DFT results

| Crystal | Symmetry | System | Method | Remark | Result | experiment |
|---|---|---|---|---|---|---|
| BaSi | #62 | - | r2SCAN meta-GGA | - | ΔEf -0.52 eV/atom | BaSi (Cmcm): formation enthalpy = -100 kJ/mol (give or take 0.03, by Knudsen effusion) |
| LaInN2 | #166 | - | r2SCAN meta-GGA | - | density 7.61 g/cm^3; decomposition energy (negative if stable) 103 meV/atom; cohesion energy 4.69 eV/atom | - |
| ordered Sc0.5Al0.5ZrN | #194 | neutral v_N, N-rich | r2SCAN meta-GGA | - | formation energy 4.39 eV | - |
| TlIn7Te8Se4 | P1 | interstitial Ag | r2SCAN+rVV10 | may include the filling of a band | binding energy for single-Ag insertion -0.10 eV | - |
| ScTi4N4 | #87 | H_i | r2SCAN meta-GGA | - | change in total magnetization of the cell upon insertion of one H atom 0.00 Bohr magnetons | - |
| powellite (CaMoO4) | - | - | r2SCAN meta-GGA | - | net magnetization 0.00 μ_B/atom | - |
| MgGa2Si(BO3)4 | #148 | - | HSE06 hybrid DFT | - | computed VBM–CBM gap 5.88 eV | - |
| BaSrZnTeO6 (101) surface | #129 | - | band alignment (HSE06, as a correction to r2SCAN+rVV10) | about 1.1 eV less on a face of like energy | lower of the HER and OER driving forces at pH 7 for the most stable facet (HSE06) 0.67 eV | - |
| Rb4Sr2ZrNbO7N | #7 | - | DD-RSH-CAM with spin-orbit coupling | - | computed DD-RSH-CAM minimum direct gap minus fundamental gap 0.08 eV | - |
| BaLa5Te6 | #129 | - | r2SCAN+rVV10 | - | net magnetization 0.00 μ_B/atom | - |
| ordered GaSe0.5S0.5 | #15 | - | HSE06 hybrid DFT | - | net magnetization 0.00 μ_B/atom | - |
| ThSc3Zr6Pt7Au3Pb7Sn3 | #160 | - | r2SCAN+rVV10 | - | cell volume per atom 22.7 Å³ per atom | - |
| ordered CdSnSb1.5As0.5 | #5 | - | r2SCAN+rVV10 | - | density 5.73 g/cm^3; decomposition energy (negative if stable) 9 meV/atom; cohesion energy 2.71 eV/atom | - |
| CsEuF4 | Pnma | - | r2SCAN meta-GGA | - | ΔEf -3.64 eV/atom | - |
| ZrGeTe | P4/nmm | - | r2SCAN+rVV10 | - | density 7.42 g/cm^3; decomposition energy (negative if stable) -48 meV/atom; cohesion energy 5.07 eV/atom; N(EF) 0.15 per eV per atom | density = 7.66 g/cm³ (tetragonal, X-ray density) |
| double perovskite Sr2CaMoO6 | - | - | r2SCAN meta-GGA | - | ΔEf -2.93 eV/atom | - |
| Pr3SmPd2Sn2O14 | #12 | - | r2SCAN meta-GGA | - | density 7.11 g/cm^3; decomposition energy (negative if stable) 13 meV/atom | - |
| Ba6Ca2Bi3AsSe2 | #5 | - | r2SCAN meta-GGA | - | net magnetization 0.00 μ_B/atom | - |
| Y3ScS6 | P21/m | - | HSE06 hybrid DFT | - | computed VBM–CBM gap 1.36 eV | - |
| CaLu2Hf3N6 | #12 | - | r2SCAN meta-GGA | - | rigidity modulus 169 GPa; E-modulus 404 GPa | - |
| Y6ZrO12 | #148 | - | r2SCAN+rVV10 | - | cell volume per atom 13.7 Å³ per atom | - |
| Al2V3O8 | #96 | - | r2SCAN meta-GGA | - | bulk modulus 182 GPa | - |
| Li3Cd28VSe32 | P-43m | - | r2SCAN+rVV10 | - | bulk modulus 47 GPa | - |
| BaSc4Ru3Ge | #129 | - | r2SCAN meta-GGA | - | cell volume per atom 20.5 Å³ per atom | - |
| ScZrFe2GeSi | #51 | - | r2SCAN meta-GGA | - | rigidity modulus 68 GPa; E-modulus 173 GPa | - |
| CdIn2Sn2Se2S6 | Imm2 | - | HSE06 hybrid DFT | - | computed VBM–CBM gap 1.55 eV | - |
| Ti3O4 | #47 | - | r2SCAN+U | - | bulk modulus 172 GPa | - |
| Mg5Zn2O7 (110) surface | #36 | - | r2SCAN meta-GGA | - | E_vac − E_VBM 6.05 eV | - |
| Sr2La4Ni7Ru5 | #12 | - | r2SCAN meta-GGA | - | ΔEf -0.11 eV/atom | - |
| YZrP2 | #123 | - | r2SCAN meta-GGA | - | cell volume per atom 20.4 Å³ per atom | - |
| Sr15LaTa7TcO24N8 | P1 | - | r2SCANh | - | ΔEf -2.71 eV/atom | - |
| CsScZr2N4 | R-3m | - | r2SCAN meta-GGA | - | Wulff area ratio A_{hkl}/A_total for the dominant form 73 %; elongation of the equilibrium crystal habit 1; Wadell sphericity of the Wulff polyhedron 0.51; E_f of a 5 nm nanoparticle -1.524 eV/atom | - |